Computed values

Compound; Space group; System; Method; Remark; Highest optical phonon frequency at Γ [1/cm]; expt.
Nb3Rh intermetallic; Fm-3m; -; r2SCAN; without LO-TO splitting; 227; -
PbLaO2Br; I4mm; -1% biaxial strain in the (001) plane; PBEsol; without LO-TO splitting; 430; -
MgAl2TiO6; R3; -3.6% uniaxial strain along [0001]; r2SCAN; without LO-TO splitting; 747; -
SnZn2SiN4; I-4; +1% biaxial strain in the (001) plane; PBEsol; without LO-TO splitting; 770; -
CaNiAgSi2; I-4m2; -; PET-OMat-S (machine-learned potential); without LO-TO splitting; 394; -
La2AlCd intermetallic; P4/mmm; -; HISS; without LO-TO splitting; 213; -
PNbO4; Cmcm; -; SevenNet-l3i5 (machine-learned potential); "doubtful: it relaxed to a cell whose proportions differ from the given one's by over 8%; without LO-TO splitting"; 1010; -
barium rhodium chloride BaRhCl6; R-3m; -; PBEsol; without LO-TO splitting; 342; -
rubidium scandium silver chloride Rb2ScAgCl6; Fm-3m; -; CHGNet 0.3.0 (machine-learned potential); without LO-TO splitting; 250; -
lithium gallium sulfide LiGaS2; I-42d; -; BEEF-vdW; without LO-TO splitting; 404; -
LiSi2Sb3; Imm2; -; r2SCAN; without LO-TO splitting; 387; -
Mg2SiO4; Cmc2_1; +2.4% biaxial strain in the (001) plane; PBEsol; without LO-TO splitting; 875; unstrained Mg2SiO4 (Fd-3m): highest zone-centre phonon 834 cm⁻¹ (Raman)